At the PBEsol+DMFT at 600 K with a fixed double counting, paramagnetic level, Ga₂Ir₃Fe₃ (No. 123) (double counting: fixed, kelvin: 600) shows an energy gap from paramagnetic DMFT of 0.0 eV, a largest long-time local moment (z component, paramagnetic DMFT) of 2.6 μB and a largest instantaneous local magnetic moment along one axis from DMFT of 2.80 μB. At the r²SCAN level, Cs₂GeTe₃O₁₂ (No. 166) shows a mean atomic volume of 14.2 A^3/atom. At the r2SCAN+U+rVV10 level, FeO₂H (No. 160) shows a formation energy of -1.44 eV/atom. In the lab, FeO2H (Pnma) shows a formation enthalpy of -560.8 kJ/mol, or -1.453 eV/atom (powder, 298.15 K, acid-solution calorimetry). According to HSE, Sr₂BaCl₆ (No. 164) has a computed smallest valence-to-conduction band separation at the same k-point of 6.76 eV. According to r²SCAN, NaLiSrFeN2 (P-4n2) has a mean atomic volume of 16.8 A^3/atom. According to r2SCAN+rVV10, WSeCl3 (C2/m) has a crystallographic density D_x of 5.11 g/cm³, an energy relative to competing phases of -15 meV atom⁻¹ and an atomisation energy per atom of 3.99 eV/atom. According to r2SCAN with spin-orbit coupling, NaCl₃ (No. 19) has an E_inv (r2SCAN, negative for inverted bands) of 3.08 eV. At the r2SCAN+U level, W₂Mg₃Cl₁₂ (No. 162) shows a maximum atomic magnetic moment μ_max of 1.92 μB, a saturation magnetization of 0.00 T and an energy of the lowest non-ferromagnetic order relative to the ferromagnetic state of -22 meV per magnetic atom. According to r2SCAN+rVV10, Lu₃Rb₃Te₂S₄ (No. 164) has a formation energy of -1.88 eV/atom. At the r2SCAN+rVV10 level, PdCs₄Br₂ (No. 65) shows a total magnetic moment per atom of 0.00 μB per atom. At the r²SCAN level, VMnSr₂O₆ (No. 225) shows a formation energy of -2.83 eV/atom. At the r2SCAN+U level, V₂FeSbO₈ (No. 44) shows a mean atomic volume of 10.4 A^3/atom. According to r2SCAN+rVV10 fit to orders, TaFeNi₂O₆ (No. 146) (transition: Néel) has a paramagnetic Curie temperature θ_p by total-energy mapping of magnetic orders of -179 K. At the r²SCAN level, Sr2CaSnSe4 (P4/mmm) shows a total magnetic moment per atom of 0.00 μB per atom. At the r2SCAN+rVV10 level, alpha-Al₂O₃ (No. 167) shows a computed band gap of 7.15 eV. Experiment gives it a band gap of 9.0 eV (sapphire). At the GGA-PBE level, HfOS (No. 198) shows a shear elastic modulus of 58 GPa and an E of 152 GPa. At the r²SCAN level, Y3Pd4Ga7 (Immm) shows a total magnetic moment per atom of 0.00 μB per atom. According to r²SCAN, NbRbF₆ (No. 225) has a total magnetic moment per atom of 0.00 μB per atom. At the r2SCAN+rVV10 level, NiCN₂ (No. 58) shows a crystallographic density D_x of 4.36 g/cm³ and an atomisation energy per atom of 5.47 eV/atom. At the r2SCAN+rVV10 level, TaAgTl₂Te₄ (No. 121) shows a crystallographic density D_x of 7.93 g/cm³, an energy relative to competing phases of 27 meV atom⁻¹ and an atomisation energy per atom of 3.58 eV/atom. According to r2SCAN+U, NaCrVO4 (Cmc21) has a formation energy of -2.36 eV/atom. At the r²SCAN level, PtYAs (No. 194) shows a crystallographic density D_x of 9.84 g/cm³, an energy relative to competing phases of -28 meV atom⁻¹, an atomisation energy per atom of 5.60 eV/atom and a D(E_F) of 0.233 per eV per atom. At the r2SCAN+U level, 4H-MnSrO₃ shows a mean atomic volume of 11.7 A^3/atom. In the lab, it shows a volume of 11.64 Å³/atom (diffraction). At the derived from G₀W₀@HSE06 level, rock-salt ScN (Fm-3m) (start: HSE06) shows a band gap increase from HSE06 to G0W0 of 0.46 eV. At the PBE force theorem level, Heusler GaTaCo₂ (transition: Curie) shows a paramagnetic Curie temperature θ_p (force theorem) of 485 K, a spin-wave bandwidth (magnetic force theorem) of 609 meV and a force-theorem spin wave stiffness coefficient of 365 meV Å². According to r2SCAN+rVV10, HfSn2OF6 (P-1) has a mean atomic volume of 16.7 A^3/atom. According to HSE, HgPb₂Cl₆ (No. 189) has a computed band gap of 3.25 eV. According to r2SCAN+rVV10, ThCl₃ (No. 193) has a formation energy of -2.27 eV/atom. At the r2SCAN+U level, MnAlO₄H (No. 31) shows a crystallographic density D_x of 4.36 g/cm³ and an energy relative to competing phases of 19 meV atom⁻¹. According to GGA-PBE, Al₃Rh₄Fe (No. 229) has a formation energy of -0.85 eV/atom. According to r²SCAN, HfUGd₂N₄ (No. 160) (remark: the magnetic order is undecided) has a maximum atomic magnetic moment μ_max of 6.93 μB, a saturation magnetization of 0.00 T, an absolute spin polarisation at the Fermi level of 0.0 % and an energy of the lowest non-ferromagnetic order relative to the ferromagnetic state of -1 meV per magnetic atom. According to GGA-PBE, MgAlB4 (P6/mmm) has a formation energy of -0.15 eV/atom.